| Formula | Space group | System | experiment | Theory | Remark | Result |
|---|---|---|---|---|---|---|
| TlGeI3 | Cmcm | neutral missing I atom (site 2 of 2), 30-atom cell | - | r2SCAN | - | calculated largest energy gap near the Fermi level 1.703 eV; calculated ε(lowest unoccupied) − ε(highest occupied) 0.000 eV |
| Zr2N2S | P63/mmc | (11-20) slab, 3.6 Å film | Zr2N2S (P63/mmc): optical gap 2.9 eV (film, nanostructure, 99 nm, ellipsometry) | LDA | - | calculated electronic band gap 0.92 eV |
| AlH3 | R-3c | (11-20) surface, 11.2 Å film | - | PBE | - | conduction band minimum below the vacuum level 4.86 eV |
| Cd2ZnCl6 (cadmium zinc chloride) | C2/m | - | - | PET-OMAD-S+D3(BJ) (machine-learned potential) | - | cell volume per atom 22.2 Å^3/atom |
| HfSn | R-3m | (11-20) surface, 8.0 Å film | - | PBEsol | - | average distance from each atom to its closest neighbor 2.964 Å; vertical distance between the film's topmost and bottommost nuclei 6.504 Å; minimum distance between any two atoms 2.859 Å |
| BaSr4 intermetallic | R-3m | neutral Sr self-interstitial, 35-atom cell, Sr-rich | - | SevenNet-l3i5 (machine-learned potential) | - | defect formation enthalpy ΔHf 1.91 eV |
| Ga6PAs5 | Cm | (010) slab, 6.1 Å film | - | PBE | - | average distance from each atom to its closest neighbor 2.442 Å; vertical distance between the film's topmost and bottommost nuclei 4.518 Å; minimum distance between any two atoms 2.409 Å |
| Hf2TiZrSe7Te | - | free-standing 2D crystal | - | PBE | doubtful: it includes the strain energy of another functional's geometry | mixing enthalpy ΔH_mix with respect to Hf3ZrSe7Te and Ti3ZrSe7Te in the same 2D structure 8.390 meV per atom |
| Ti2Pt2AlAs (titanium platinum aluminum arsenide) | Pmn21 | (100) slab, 7.7 Å film | - | PBEsol | - | WF 4.36 eV |
| L12 FeNi3 | Pm-3m | - | C44 124 GPa (298 K), ordered moment 2.97 μB (Cu3Au type (L1_2), for Fe, 298 K, neutron diffraction and magnetization); FeNi3 (phase not stated): Debye temperature 400 K (calorimetric, approximate value, specific heat) | PBEsol | - | elastic stiffness c44 154.2 GPa; largest single-site spin moment (m_max) 2.825 μB; polycrystalline Poisson's ratio ν (Hill average) 0.287; polycrystalline longitudinal sound velocity 6.462 km/s; transverse wave speed cT in a polycrystalline solid 3.531 km/s; ΘD (elastic) 533.6 K |
| Al3As2Sb | P3m1 | Ge dopant on a Sb site, 1 in 4 | - | r2SCANh | doubtful | calculated largest energy gap near the Fermi level 0.916 eV; net spin magnetisation per cell 0.000 μB; largest single-site spin moment (m_max) 0.000 μB |
| Janus SnSSe | - | free-standing 2D crystal, 2 layers | - | r2SCAN+D3(BJ) | doubtful | conduction band minimum below the vacuum level 5.56 eV |